| Compound | Symmetry | System | Theory | Remark | Result | measured |
|---|---|---|---|---|---|---|
| Ni3PtSi4 | #6 | +2.4% biaxial strain in the (010) plane | WC | - | average DOS within approximately ±0.2 eV of the Fermi level 0.314 states/eV per atom | - |
| RhCu | P-6m2 | +2% biaxial strain in the (0001) plane | SCAN | - | average DOS within approximately ±0.2 eV of the Fermi level 1.045 states/eV per atom; Fermi-surface average of vF 3.551 10⁵ m/s; spin polarization ratio near the Fermi energy -43.37 %; highest spin moment of any atom 0.489 μB; ΔE vs. the undeformed cell 10.81 meV atom⁻¹; mean in-plane stress (negative in compression) 7.439 GPa | - |
| CoFe2Mn | #10 | -1% biaxial strain in the (001) plane | r2SCAN meta-GGA | - | average DOS within approximately ±0.2 eV of the Fermi level 0.592 states/eV per atom; Fermi-surface average of vF 3.481 10⁵ m/s; spin polarization ratio near the Fermi energy -36.07 %; highest spin moment of any atom 3.178 μB | - |
| HfN3TiZr | #44 | +1.6% biaxial strain in the (001) plane, other dimensions held | DFT (PBE) | - | average DOS within approximately ±0.2 eV of the Fermi level 0.414 states/eV per atom; ΔE vs. the undeformed cell 10.36 meV atom⁻¹; mean in-plane stress (negative in compression) 9.165 GPa | - |
| beta′-AgZn | #221 | +0.5% uniaxial strain along [111] | PBEsol+SOC | - | average DOS within approximately ±0.2 eV of the Fermi level 0.249 states/eV per atom; Fermi-surface average of vF 13.94 10⁵ m/s | - |
| AuCa2O4Sc | #123 | - | RPBE | - | average DOS within approximately ±0.2 eV of the Fermi level 0.271 states/eV per atom | - |
| Fe2Co3Ni3 | P-4m2 | +2.25% biaxial strain in the (001) plane, other dimensions held | DFT (PBEsol) | - | average DOS within approximately ±0.2 eV of the Fermi level 0.778 states/eV per atom; spin polarization ratio near the Fermi energy -55.63 %; highest spin moment of any atom 2.746 μB; ΔE vs. the undeformed cell 15.18 meV atom⁻¹; mean in-plane stress (negative in compression) 9.940 GPa | - |
| Co2NiSi3V3 | #156 | - | DFT (PBEsol) | - | average DOS within approximately ±0.2 eV of the Fermi level 0.566 states/eV per atom; highest spin moment of any atom 0.000 μB | - |
| Ruddlesden-Popper MoO4Sr2 | - | +1.5% biaxial strain in the (001) plane | vdW-DF | - | average DOS within approximately ±0.2 eV of the Fermi level 0.437 states/eV per atom | - |
| Y2PCl3 | P4/mmm | +1.5% biaxial strain in the (100) plane | DFT-LDA | doubtful | average DOS within approximately ±0.2 eV of the Fermi level 0.258 states/eV per atom | - |
| hcp Mg | - | - | DFT (PBE) | - | average DOS within approximately ±0.2 eV of the Fermi level 0.409 states/eV per atom; Fermi-surface average of vF 9.234 10⁵ m/s; shear modulus (VRH average) 18.66 GPa; Hill Young's modulus EH 47.90 GPa; c11 60.01 GPa; c12 26.35 GPa | shear modulus 17 GPa (approximate engineering value), Young's modulus 44 GPa (hcp, 293 K), C11 59.7 GPa (experimental value quoted from the AIP Handbook), C12 26.2 GPa (hexagonal, single crystal, 293 K, ultrasonic) |
| Fe | #229 | - | DFT (PBEsol) | - | average DOS within approximately ±0.2 eV of the Fermi level 0.921 states/eV per atom; Fermi-surface average of vF 4.363 10⁵ m/s; spin polarization ratio near the Fermi energy 40.99 %; highest spin moment of any atom 2.074 μB | ordered moment 2.18 μB (for Fe, net of 3d and 4s parts, neutron diffraction) |
| MgSb2Sn | #160 | - | r²SCAN+D3(BJ) | doubtful | average DOS within approximately ±0.2 eV of the Fermi level 0.099 states/eV per atom | - |
| CsNaSnN2 | P-4m2 | - | DFT (PBE) | doubtful | average DOS within approximately ±0.2 eV of the Fermi level 0.057 states/eV per atom | - |
| S3SeVW | #156 | +1.6% biaxial strain in the (0001) plane, other dimensions held | PBE+D3(BJ) | - | average DOS within approximately ±0.2 eV of the Fermi level 0.241 states/eV per atom; spin polarization ratio near the Fermi energy -41.29 %; highest spin moment of any atom 0.685 μB; ΔE vs. the undeformed cell 7.009 meV atom⁻¹; mean in-plane stress (negative in compression) 3.838 GPa | - |
| Ag3Au3Sn2 | #6 | on the lattice of Ag3Cu3Sn2 | DFT (PBEsol) | - | average DOS within approximately ±0.2 eV of the Fermi level 0.248 states/eV per atom | - |
| MnTa2V | #10 | - | vdW-DF-cx | - | average DOS within approximately ±0.2 eV of the Fermi level 0.948 states/eV per atom; Fermi-surface average of vF 3.876 10⁵ m/s; shear modulus (VRH average) 81.01 GPa; Hill Young's modulus EH 216.3 GPa; ν (Hill average) 0.335; speed of sound (longitudinal, polycrystalline) 5.007 km/s | - |
| C3Hf2W2 | #166 | +1% uniaxial strain along [0001] | r2SCAN meta-GGA | - | average DOS within approximately ±0.2 eV of the Fermi level 0.495 states/eV per atom | - |
| BiSbS3 | Immm | - | DFT-LDA | doubtful | average DOS within approximately ±0.2 eV of the Fermi level 0.390 states/eV per atom | - |
| B33 NiZr | #63 | -0.8% biaxial strain in the (001) plane | DFT (PBEsol) | - | average DOS within approximately ±0.2 eV of the Fermi level 0.715 states/eV per atom; Fermi-surface average of vF 3.021 10⁵ m/s; ΔE vs. the undeformed cell 1.180 meV atom⁻¹; mean in-plane stress (negative in compression) -1.333 GPa | - |
| AlCoNi2 | #166 | on the lattice of CoCu2Al | r²SCAN+rVV10 | - | average DOS within approximately ±0.2 eV of the Fermi level 0.901 states/eV per atom; Fermi-surface average of vF 3.214 10⁵ m/s; spin polarization ratio near the Fermi energy -62.55 %; highest spin moment of any atom 2.096 μB | - |
| Br2Fe | - | two-dimensional (2D) nanosheet, +2% biaxial strain in its plane | DFT-LDA | - | average DOS within approximately ±0.2 eV of the Fermi level 0.983 states/eV per atom; spin polarization ratio near the Fermi energy -100 %; highest spin moment of any atom 3.493 μB; ΔE vs. the undeformed cell 5.386 meV atom⁻¹; average in-plane stress (tensile positive) 1.079 N/m | - |
| CuNi3 | #139 | +1.5% uniaxial strain along [110] | DFT (PBE) | - | average DOS within approximately ±0.2 eV of the Fermi level 1.236 states/eV per atom; Fermi-surface average of vF 2.107 10⁵ m/s; spin polarization ratio near the Fermi energy -68.37 %; highest spin moment of any atom 0.564 μB; ΔE vs. the undeformed cell 1.472 meV atom⁻¹; tension-positive uniaxial stress 2.835 GPa | - |
| AuHf2 | #139 | +3% biaxial strain in the (001) plane | DFT-LDA | - | average DOS within approximately ±0.2 eV of the Fermi level 0.480 states/eV per atom; Fermi-surface average of vF 3.971 10⁵ m/s | - |